First-principles data

TiWMo2Se6Te2 (space group Cm), -0.5% biaxial strain in the (100) plane
functional: r2SCAN+rVV10
density of states within about 0.4 eV of the Fermi level: 0.322 states/eV per atom

rubidium yttrium sulfide (RbYS2) (space group R-3m)
functional: DFT-PBE
lattice constant a: 4.080 Å
lattice constant c: 23.03 Å
density: 3.579 g/cm³
mean distance to the nearest neighbour: 2.918 Å
shortest distance from S to its first shell of neighbours: 2.777 Å
longest distance from S to its first shell of neighbours: 2.777 Å
experimental value: a = 4.044 Å (X-ray diffraction)

ordered Mg0.25Zn0.75O (space group Cm), -1% uniaxial strain parallel to [001]
functional: DFT-PBE
hole mass (harmonic mean over directions): 0.657 m_e
energy relative to the unstrained cell: 0.443 meV/atom
uniaxial stress, positive in tension: -1.141 GPa

potassium scandium titanium oxide (KScTi2O6) (space group Amm2)
functional: LAK
remark: doubtful: it includes the strain energy of another functional's geometry
energy of formation: -3.2 eV/atom

cesium copper fluoride (Cs2CuF6) (space group Fm-3m), -1.5% (001) biaxial strain
functional: DFT-PBEsol
net moment: 0.1 μB/atom

copper gallium oxide (CuGaO2) (space group R3m)
functional: DFT (LDA)
volume: 12 Å³/atom
experimental value: CuGaO2 (R-3m): volume 11.32 Å³/atom (diffraction)

ordered Cd0.25Mg0.75Te (space group Cm)
functional: DFT (LDA)
hole mass (harmonic mean over directions): 0.344 m_e

Ru-Co-Ni compound RuCoNi (space group P3m1), +1% (0001) biaxial strain
functional: DFT-PBEsol
lattice constant a: 2.582 Å
lattice constant c: 6.077 Å
density: 10.35 g/cm³
mean distance to the nearest neighbour: 2.482 Å
shortest distance from Co to its first shell of neighbours: 2.467 Å
longest distance from Co to its first shell of neighbours: 2.582 Å

ordered Cd0.6Zn0.4O (space group R-3m), +2% uniaxial strain parallel to [0001]
functional: DFT-PBE
remark: doubtful
density of states within about 0.2 eV of the Fermi level: 0.022 states/eV per atom

Mg2PBr (space group R3m)
functional: DFT-PBE
volume: 28 Å³/atom

lanthanum yttrium aluminum oxide (LaYAl2O6) (space group R32), -0.8% (0001) biaxial strain
functional: MACE-MPA-0 (machine-learned potential)
volume: 11 Å³/atom

tungsten niobium carbide (W2NbC3) (space group P-3m1)
functional: SevenNet-0 (machine-learned potential)
remark: doubtful: it relaxed to a cell whose proportions differ from the given one's by over 8%
energy of formation: -0.1 eV/atom